Calculated properties

Ti6Sn2O (P-3m1); HSE; calculated energy band gap: 0.0 eV
CdZn3S3Te (Cm), +3% uniaxial strain along [100]; Stillinger-Weber (force field); strain energy per atom: 6.038 meV per atom; σ (uniaxial, tension positive): 2.775 GPa
RbCs4AuP2 (R-3m); GGA-PBEsol; ΘD (elastic): 118.4 K
trigonal V6CN5 (P-3m1); HSE (remark: without LO-TO splitting); top zone-centre optical mode: 748 cm⁻¹
orthorhombic ScAlGa (Cmcm); r²SCAN; near-Fermi-level density of states (DOS, window half-width ≈ 0.2 eV): 0.484 states/eV per atom; polarization-averaged intraband plasma energy: 4.309 eV; ⟨ρλ⟩ (orientational average): 14.38 10⁻¹⁶ Ω m²
trigonal Pb2ZnI6 (P-31m), on the lattice of Pb2CdI6; HSE06+D3; mean nearest-neighbour distance: 2.972 Å; average Zn-site bond length (6 nearest neighbors): 2.895 Å
cubic V4SiTe8 (F-43m); HSE; magnetization M: 0.6 μB per atom
PbCd3SSe3 (Pmm2); r²SCAN (remark: without LO-TO splitting); top zone-centre optical mode: 252 cm⁻¹
tetragonal LaTaNbIr2 (I-4m2); GGA-PBEsol; second-order elastic constant C33: 212.4 GPa; second-order elastic constant C44: 49.41 GPa; ν (Hill average): 0.350; longitudinal wave velocity of the polycrystalline aggregate: 4.324 km/s; polycrystalline shear wave velocity: 2.078 km/s; ΘD (elastic): 253.0 K
MoCo (P4/mmm), -2% biaxial strain in the (001) plane; DFT-LDA (remark: without LO-TO splitting); top zone-centre optical mode: 252 cm⁻¹
hexagonal CaAg3B (P-6m2), on the lattice of CaPt3B; OFR2; near-Fermi-level density of states (DOS, window half-width ≈ 0.2 eV): 0.415 states/eV per atom
ZrCuGe2 (P4/nmm); vdW-DF3-opt1; near-Fermi-level density of states (DOS, window half-width ≈ 0.2 eV): 0.422 states/eV per atom
tetragonal ordered Ba0.5Ca0.5Si2 (I-4m2); r²SCAN; crystal density: 3.471 g/cm^3; mean nearest-neighbour distance: 2.625 Å; cell parameter a: 4.477 Å; lattice parameter c: 13.83 Å; average Ba-site bond length (12 nearest neighbors): 3.332 Å
tetragonal PbBiO2I (I4mm); HSE; calculated energy band gap: 2.6 eV; vs measured: PbBiO2I (alloy, I4/mmm): band gap 2.34 eV (optical absorption)
MgNiIn (I4mm); GGA-PBEsol; ΘD (elastic): 297.9 K
monoclinic Cu2HgSiSeTe3 (Cm), -2.4% uniaxial strain along [100]; r²SCAN; lowest zone-centre optic mode frequency (negative when imaginary): 34.30 cm⁻¹